A free-standing 2D crystal of PbSnO₂ (No. 129) (number of layers: 1) was studied in HSE06@PBE, where its theoretical smallest direct gap equals 3.502 eV.
Within HSE06, the (100) surface of BiCuSeO (No. 129) (3.9 Å thin film) is found to have a theoretical smallest direct gap of 1.341 eV.
In the lab, bulk WMoSe4 (alloy, P63/mmc) shows a smallest direct gap of 1.56 eV (optical absorption at room temperature). Within HSE06@PBE, a free-standing 2D crystal of WMoSe₄ (No. 51) (3 ML) is found to have a theoretical smallest direct gap of 1.643 eV.
Within PBE+D3(BJ), a sheet of HfSn2Se6 (C2/m) (1 layer) is found to have a theoretical smallest direct gap of 0.869 eV.
The (100) surface of ScPO₄ (No. 82) (8.6 Å thin film) was studied in PBE0, where its theoretical smallest direct gap equals 4.962 eV.
Experiment gives bulk SnS2 (P-3m1) a smallest direct gap of 2.88 eV (optical measurement). Within HSE06, a sheet of 2H-SnS2 (P-3m1) (2 layers) is found to have a theoretical smallest direct gap of 2.579 eV.
A free-standing 2D crystal of MgPbO₂ (No. 99) (number of layers: 1) was studied in LDA, where its theoretical smallest direct gap equals 1.984 eV.
Within PBEsol, the (11-20) surface of SnPbSSe (P3m1) (6.1 Å film) (remark: doubtful: the cells may differ in a second way, such as a distortion that only some of them made, so their differences needn't come from the stated change) is found to have a theoretical smallest direct gap of 0.907 eV.
As measured, MgZnO2 (alloy, P63mc) has a band gap of 4.5 eV (film). The (110) surface of MgZnO₂ (No. 123) (10.6 Å thin film) was studied in HSE06@PBE, where its theoretical smallest direct gap equals 4.306 eV.
Within LDA, Hf₂ZrS₆ (No. 12) is found to have a theoretical smallest direct gap of 0.759 eV.
In the lab, bulk AgInSe2 (I-42d) shows a band gap of 1.18 eV. Within PBEsol, the (100) surface of AgInSe₂ (No. 129) (7.9 Å thin film) is found to have a theoretical smallest direct gap of 0.354 eV.
The (010) surface of GaBO₂S (No. 46) (18.0 Å thin film) was studied in HSE06@PBE, where its theoretical smallest direct gap equals 2.245 eV.
The (100) surface of alpha-PbO₂ (7.6 Å thin film) was studied in PBEsol, where its theoretical smallest direct gap equals 0.560 eV.
As measured, bulk Ga2O3 (α (corundum), R-3c) has a smallest direct gap of 5.3 eV. Within PBE, the (0001) surface of corundum-type Ga₂O₃ (9.1 Å thin film) is found to have a theoretical smallest direct gap of 2.719 eV.
The (11-20) surface of Zn₂SSe (No. 160) (3.9 Å thin film) was studied in HSEsol, where its theoretical smallest direct gap equals 3.695 eV.
The (11-20) surface of AgGaSbCl (No. 160) (4.4 Å thin film) was studied in HSE06+D3(BJ), where its theoretical smallest direct gap equals 2.891 eV.